Calculated properties

Within r²SCAN, InAl2GaO6 [#146] is found to have a mean electron mass of 0.32 electron masses.
Within r²SCAN+rVV10, elemental tin (Sn) [#139] is found to have a theoretical band gap of 0.0 eV. As measured, Sn (α, Fd-3m) has a band gap of 0.0 eV (300 K).
Within r²SCAN+rVV10, Pt4O4SeS3 [#156] is found to have a theoretical smallest direct gap of 0.961 eV.
Sn substituting for In (Sn_In) (site 1 of 2) in InGa2N3 [#156] (1-in-6 replacement) was studied in GGA-PBEsol, where its substitution energy equals 0.3 eV.
Within r²SCAN, Mn6MgInC2 [#225] (remark: doubtful) is found to have a volume of 14 Å³ per atom.
The (10-10) facet of KAgBr2 [#164] (slab thickness = 14.7 Å) was studied in PW91, where its ionization potential equals 5.5 eV.
Within GGA-PBE, NaMnP [#129] is found to have a density of states within about 0.2 eV of the Fermi level of 0.552 states/eV per atom, a spin polarisation near the Fermi level of -30.32 % and a largest spin moment on one atom of 1.527 μB. In the lab, NaMnP (P4/nmm) shows an ordered moment of 3.63 μB (for Mn, at 15 K, by neutron diffraction).
A neutral Se vacancy defect (v_Se) in 2H-WSSe (24-atom supercell, referenced to the pure elements) was studied in r²SCAN (remark: doubtful: it includes the strain energy of another functional's geometry), where its defect formation energy equals 2.9 eV.
Within GGA-PBEsol, RbKBrI [#123] is found to have a theoretical band gap of 3.9 eV.
A sheet of 6H-CdI2 [P-3m1] (3 layers) was studied in PET-OMat-S+D3(BJ) (machine-learned potential), where its cleavage energy equals 0.2 J/m².
Within r²SCAN, K12C2TeSe [#10] is found to have a density of states within about 0.4 eV of the Fermi level of 0.599 states/eV per atom.
Within GGA-PBEsol, a free-standing 2D crystal of TaMoTeSe3 is found to have a mean distance to the nearest neighbour of 2.571 Å, a height between the outermost atoms of 3.544 Å, a lattice constant a of 3.401 Å, a lattice constant b of 5.903 Å, a mean distance from Te to its 3 nearest neighbours of 2.730 Å and a mean distance from Se to its 3 nearest neighbours of 2.555 Å.